formula, space group, case, measured, method, mean atomic volume [A^3/atom]
cubic lithium iodide, -, pressure: 2 GPa, LiI (Fm-3m) at ambient pressure: volume = 27.00 Å³/atom (diffraction), r2SCAN+D3(BJ), 24.6
Mo2S3Se, P-3m1, -, -, PBE+D3(BJ), 17.8
CuO6SbZr2, P4/mmm, -, -, SevenNet-0 (machine-learned potential), 13.9
Cs2SnBr3I3, Fmm2, +0.75% biaxial strain in the (001) plane, -, DFT-PBE, 44.8